Computed values

r²SCAN gives Ta3Nb3Ir22 (R3) a net magnetization of 0.00 μB/atom.
r²SCAN predicts that Cu5MoO4 (P-1) has an enthalpy of formation of -0.83 eV/atom.
r²SCAN+U predicts that Cr5Nb2W2O18 (P42nm) has a bulk modulus K of 231 GPa.
r²SCAN+rVV10 gives BaGe(BO3)2 (R-3c) a bulk modulus K of 126 GPa.
r²SCAN+U gives TlFeO2 (P21) a stabilisation energy of the lowest-energy order found (collinear or non-collinear) with respect to the candidate's own magnetic order of 18.5 meV per magnetic atom, an energy gain of noncollinear order at fixed geometry of 14.5 meV per magnetic atom, an angle between the nearest non-collinear spins of 135 degrees, an energy lowering from the most stable collinear to a non-collinear spin structure of 18.5 meV per magnetic atom, an energy gain of noncoplanar order over the lowest coplanar or collinear state of 0.0 meV per magnetic atom and a stabilisation of the most favourable collinear or non-collinear magnetic structure with respect to FM of 301 meV per magnetic atom.
r²SCAN+rVV10 gives Mg2Cr2S5 (Pmm2) (remark: the magnetic order is undecided) a net magnetization of 0.67 μB/atom.
r²SCAN predicts that Hf2Nb2Fe4Ge3Si4 (I4/mmm) has a bulk modulus K of 166 GPa.
r²SCAN predicts that Bi2TeO6 (Cmce) has a V/N of 13.4 Å3/atom.
r²SCAN gives Sc2InN3 (P-3m1) (non-spin-polarized) an enthalpy of formation of -1.40 eV/atom.
r²SCAN predicts that Sr3RuO5 (Pnma) has a max. atomic moment of 1.88 μ_B, a spontaneous magnetization of 0.00 T and a magnetic energy difference ΔE = E_other − EFM (lowest-energy other order) of -37 meV per magnetic atom.
HSE predicts that K2Sb2Te3 (R-3m) has a theoretical bandgap energy of 0.00 eV.
r²SCAN+rVV10 predicts that Ag4NiTe4 (P-1) has a mass per unit volume of 8.08 g/cc, an energy relative to competing phases of 49 meV per atom, an atomization energy per atom of 3.15 eV/atom and a density of states at the Fermi level of 0.21 per eV per atom.
r²SCAN gives Sc2TiAl (Fm-3m) a max. atomic moment of 1.79 μ_B, a spontaneous magnetization of 0.00 T, an abs(P(EF)) of 0.00 % and a magnetic energy difference ΔE = E_other − EFM (lowest-energy other order) of -13 meV per magnetic atom.
r²SCAN gives ScRu3Au (Pc) a net magnetization of 0.00 μB/atom.
r²SCAN predicts that Nb2FeCo (P4/nmm) has a V/N of 14.8 Å3/atom.
r²SCAN+U predicts that Cu2WReO6 (R-3) has a net magnetization of 0.00 μB/atom.
r²SCAN predicts that SnGeC (P-1) has a V/N of 22.2 Å3/atom.
r²SCAN predicts that MnPtS4 (Imma) has a max. atomic moment of 3.04 μ_B, a spontaneous magnetization of 0.00 T and a magnetic energy difference ΔE = E_other − EFM (lowest-energy other order) of -25 meV per magnetic atom.
r²SCAN+D4 gives C20H2O10N20Se18 (P-1) an enthalpy of formation of 0.17 eV/atom.
r²SCAN predicts that Mg2AsBr (I-42d) has a V/N of 28.4 Å3/atom.
r²SCAN predicts that the CuCoSe2(201) surface (Cm) has a surface energy per unit area of 0.45 J m-2.
r²SCAN gives Ni3Pd2Cu3 (P4mm) a theoretical bandgap energy of 0.00 eV.
r²SCAN+rVV10 gives LiAuTe (F-43m) a net magnetization of 0.00 μB/atom.
r²SCAN predicts that the GeV2S4(10-12) surface (P-3m1) has an electron work function of 5.25 eV.
r²SCAN gives CoAl2 (Pnma) (remark: the magnetic order is undecided) a net magnetization of 0.15 μB/atom.
r²SCAN+rVV10 gives Cs2CoBr4 (Pnma) a mass per unit volume of 4.19 g/cc, an energy relative to competing phases of -11 meV per atom and an atomization energy per atom of 3.28 eV/atom.
r²SCAN+rVV10 predicts that Al2TiTe5 (P21/m) (remark: the magnetic order is undecided) has a max. atomic moment of 0.23 μ_B, a spontaneous magnetization of 0.01 T, an abs(P(EF)) of 49 % and a magnetic energy difference ΔE = E_other − EFM (lowest-energy other order) of 0.0 meV per magnetic atom.
r²SCAN gives In2HfO5 (P1) a net magnetization of 0.00 μB/atom.
r²SCAN+U predicts that MnTiIrO6 (Pmn21) has an enthalpy of formation of -2.02 eV/atom.
HSE predicts that Ba5Ta4O15 (P-3m1) has a theoretical bandgap energy of 4.55 eV. Experiment gives it a band gap of 3.98 eV (powder, UV-vis diffuse reflectance).
r²SCAN gives half-Heusler TiIrSb a net magnetization of 0.00 μB/atom.
HSE gives Ba3SrCa4Re8O24 (Pmm2) a mass per unit volume of 8.49 g/cc and an energy relative to competing phases of 48 meV per atom.